In2S6Zr3 (C2/m), -0.75% (010) biaxial strain by PET-OMAD-S (machine-learned potential) → volume per atom 22.4 Å^3/atom
Co4LaNaO8 (F-43m) by DFT (PBEsol) → volume per atom 10.7 Å^3/atom
C15H7Cl2N4O2 (P21/c) by DFT-LDA → electron band mass 1.08 m0
CdHg5SSe5 (P3m1) by Stillinger-Weber (force field) (remark: without LO-TO splitting) → ω_max(Γ) 351 cm⁻¹
Cd7Se3Te4 (R3m) by Stillinger-Weber (force field) → isotropic shear modulus μ (Hill approximation) 23.58 GPa, Young's modulus E in the Hill approximation 60.58 GPa, C11 80.33 GPa, C12 31.34 GPa, C13 28.49 GPa, C33 84.16 GPa
cubic lead scandium niobate (Fm-3m) by DD-RSH-CAM → computed energy gap 4.66 eV [observed: Pb2ScNbO6 (alloy, Pm-3m): band gap = 3.2 eV (optical absorption edge)]
Hg3Mg2S6Zn (P3m1) by r2SCAN meta-GGA → E_f -0.83 eV/atom
chlorine (Cl) (Pbca), under 6 GPa pressure by HSE06+D3 → longest Cl bond length in the first coordination shell 1.962 Å, volume change -34.11 %
C4F12O5Sb2 (C2/c), under 2 GPa pressure by DD-PBE0 → computed energy gap 9.06 eV
niobium disilicide (NbSi2) (P6/mmm) by r2SCAN meta-GGA → isotropic shear modulus μ (Hill approximation) 52.06 GPa, Young's modulus E in the Hill approximation 141.3 GPa, total energy with respect to the P6422 structure 509.6 meV per atom, Poisson's ratio νH in the Hill approximation 0.357 [observed: NbSi2 (P6222): shear modulus = 153.2 GPa (single crystal, resonant ultrasound spectroscopy), Young's modulus = 362.8 GPa (single crystal, resonant ultrasound spectroscopy); NbSi2 (P6422): Poisson's ratio = 0.18 (single crystal, isotropic average of resonant ultrasound elastic constants)]
AlNaSe2 (I4/mcm) by PBEsol+D3(BJ) → computed energy gap 2.22 eV
orthorhombic ZnGeN2 (Pna21), +0.75% uniaxial strain along [100] by SevenNet-l3i5+D3(BJ) (machine-learned potential) → volume per atom 11.5 Å^3/atom [observed: unstrained ZnGeN2 (Pna21): volume = 11.40 Å³/atom (diffraction)]
GeHfNSc6 (F-43m) by MS-B86bl → E_f -0.48 eV/atom
Ag7Al (Fmmm) by AM05 (remark: doubtful: it includes the strain energy of another functional's geometry) → E_f -0.04 eV/atom
Co7Ni3 (C2/m) by MACE-MPA-0 (machine-learned potential) → lowest optical phonon frequency at Γ (imaginary shown as negative) 126.4 cm⁻¹
C2H7N3O2 (P-1), +2.4% (010) biaxial strain by HSE06+D3 → computed Eg^dir 5.310 eV, strain energy Es 0.283 meV per atom, mean in-plane stress σ∥ (positive = tensile) 0.620 GPa
infinite-layer LaNiO2, +0.8% [001] uniaxial strain by DFT (PBEsol) (remark: doubtful) → strain energy Es 0.561 meV per atom, σ (uniaxial, tension positive) 1.796 GPa
CuGa2YZn (I4mm) by DFT-LDA → DOS within ~0.2 eV of EF 0.388 states/eV per atom
CHf2Zn (P63/mmc) by SCAN → DOS within ~0.2 eV of EF 0.545 states/eV per atom
Al2SSe3Tl2 (Pm) by DFT (PBEsol) → E_f -0.68 eV/atom
FeIr4In3 (P4/mmm) by HSE06 hybrid DFT → total magnetic moment per atom 0.59 Bohr magnetons per atom
C2NZr3 (Immm) by OFR2 → E_f -1.42 eV/atom
SrMg2Hg6 (Immm) by SOGGA (remark: doubtful: it includes the strain energy of another functional's geometry) → E_f -0.31 eV/atom
IrNi5 (P4/mmm) by DFT (PBEsol) → volume per atom 11.1 Å^3/atom